Computed values

When the cesium potassium manganese bromide Cs4KMn3Br12 (Im-3m) is calculated with r2SCAN+U+rVV10, the DOS(EF) is 0.32 per eV per atom.
When C17H12BrNO (P-1) is calculated with r2SCAN+rVV10, the G is 6.4 GPa, the Young modulus is 16.4 GPa, the Poisson's ratio is 0.29, the mass density is 1.69 g/cc, the B is 12.2 GPa and the AU is 2.7.
We ran r2SCAN+rVV10 on KGeAsTe3 (P2_1/m) and found that its occupation n_4s per As atom is 2.0, its As 4s-band center vs. VBM (occupied states) is -10.51 eV, its occupation n_4p per As atom is 2.9, its As 4p-band center vs. VBM (occupied states) is -4.37 eV, its occupation n_5s per Te atom is 1.8 and its Te 5s-band center vs. VBM (occupied states) is -10.96 eV.
We ran DFT-r2SCAN on the lanthanum palladium germanide La3Pd20Ge6 (Fm-3m) and found that its abs. cross section per particle volume (small sphere in water, 400–700 nm) is 18 μm²/μm³ and its abs. cross section per particle volume (small sphere in water, 700–1350 nm) is 5.9 μm²/μm³.
We ran DFT-r2SCAN on Ti3NbFe2 intermetallic (P4/mmm) (remark: metallic, and in good metals electrons carry most of the heat) and found that its B/G ratio is 1.77, its longitudinal sound velocity is 5.61 km/s, its transverse sound velocity is 3.18 km/s, its mean acoustic wave velocity is 3.54 km/s, its Debye temperature θD is 432 K and its κph,min is 1.1 W/mK.
We ran DFT-r2SCAN on YHf4S8 (R-3m) and found that its interband contribution to ε2 at 0.5 eV is 9.4, its interband contribution to ε2 at 0.75 eV is 7.7, its interband contribution to ε2 at 1 eV is 2.6, its interband contribution to ε2 at 1.25 eV is 0.85, its interband contribution to ε2 at 1.5 eV is 0.59 and its interband contribution to ε2 at 2 eV is 1.2.
We ran r2SCAN+rVV10 on ZnGaAlTe2Se2 (P1) and found that its occupation n_5s per Te atom is 1.7, its Te 5s-band center vs. VBM (occupied states) is -10.78 eV, its occupation n_5p per Te atom is 4.5, its Te 5p-band center vs. VBM (occupied states) is -2.19 eV, its occupation n_4p per Se atom is 4.7 and its Se 4p-band center vs. VBM (occupied states) is -2.80 eV.
We ran r2SCAN+rVV10 on KScSiSe4 (P2_1/m) and found that its atomic volume is 26.1 A^3/atom.
When CsMnTiOF5 (Imma) is calculated with DFT-HSE06, the computed lowest direct bandgap is 3.41 eV.
When GdZrAu2Ga2 (P-6m2) is calculated with DFT-r2SCAN, the interband contribution to ε2 at 0.5 eV is 16, the interband contribution to ε2 at 0.75 eV is 6.2, the interband contribution to ε2 at 1 eV is 13, the interband contribution to ε2 at 1.25 eV is 26, the interband contribution to ε2 at 1.5 eV is 28 and the interband contribution to ε2 at 2 eV is 21.
When BaPtGe2Si (I4mm) is calculated with DFT-r2SCAN, the R at λ = 450 nm is 48 %, the R at λ = 550 nm is 45 %, the R at λ = 633 nm is 50 % and the R at λ = 650 nm is 50 %.
We ran r2SCAN+rVV10 on C16H16O4S (P-1) and found that its E above hull is 193 meV per atom, its atomization energy per atom is 4.96 eV per atom and its mass density is 1.49 g/cc.
We ran DFT-r2SCAN on FePd15Sn4 intermetallic (P4/mmm) and found that its magnetic moment at the Fe site is 3.64 μ_B.
We ran r2SCAN+U on Li3Ni(AsO4)(CO3) (P2_1/m) and found that its energy offset ΔE to the next same-spin valence band is 0.00 eV.
When lepidocrocite (iron oxyhydroxide) (Cmcm) is calculated with r2SCAN+U, the energy offset ΔE to the next same-spin valence band is 0.00 eV.
Measurements on WSe2 (P63/mmc) find a refractive index of 4.5. Measurements on WSe2 (layered, uniaxial, P63/mmc) find a size of the birefringence of 1.34 (at 1550 nm, optically negative, spectroscopic ellipsometry). We ran r2SCAN shifted to the HSE06 gap + SOC on WSe2 (P-6m2) and found that its refractive index in the long-wavelength limit is 3.43, its ε_inf is 11.8, its refractive index at 589 nm is 4.06, its birefringence Δn at long wavelengths is 0.702, its birefringence at a wavelength of 589 nm is 1.232 and its optical absorption edge at 1 μm⁻¹ (direct transitions only) is 1.69 eV.